According to GFN1-xTB (tight binding), ZrSi₃C₄ (P3m1, no. 156) has a volume of 13 Å³ per atom.
At the GFN1-xTB (tight binding) level, ordered Ge₀.₂Si₀.₈C (Cm, no. 8) (under 8 GPa) shows a volume of 11 Å³ per atom.
At the PET-OMat-S (machine-learned potential) level, galena (PbS) (Fm-3m) (+2.4% uniaxial strain along [001]) shows a volume of 28 Å³ per atom. In the lab, unstrained PbS (Fm-3m) shows a volume of 25.98 Å³/atom (200 K, diffraction).
At the SevenNet-0 (machine-learned potential) level, BaPt5 (P6/mmm) shows a volume of 20 Å³ per atom.
At the PBE level, LiNaClI (R3m, no. 160) (under 0.5 GPa) shows a volume of 25 Å³ per atom.
According to PBE, CoTlSb (Pna2₁, no. 33) has a volume of 22 Å³ per atom.
At the PET-OMat-S (machine-learned potential) level, ZrSiO4 (I41/amd) (+0.75% biaxial strain in the (001) plane) shows a volume of 11 Å³ per atom. Experiment gives unstrained ZrSiO4 (I41/amd) a volume of 10.97 Å³/atom (diffraction).
According to LDA, WZr₂HfF₁₂ (R-3m, no. 166) has a volume of 16 Å³ per atom.
At the PET-OMat-S (machine-learned potential) level, MnP-type PdSi (Pnma, no. 62) (under biaxial strain of +1.5% in the (001) plane) shows a volume of 15 Å³ per atom. Experiment gives unstrained PdSi (Pnma) a volume of 14.51 Å³/atom (diffraction).
At the LDA level, cubic TiSrO₃ (under biaxial strain of +4.5% in the (001) plane) shows a volume of 12 Å³ per atom. In the lab, unstrained TiSrO3 (Pm-3m) shows a volume of 11.91 Å³/atom (diffraction).
According to PBE, MnNb (R-3m, no. 166) has a volume of 15 Å³ per atom.
According to PET-MAD-S 1.6 (machine-learned potential), OsLiO₃ (R-3c, no. 167) (under biaxial strain of +3% in the (10-10) plane) has a volume of 10 Å³ per atom.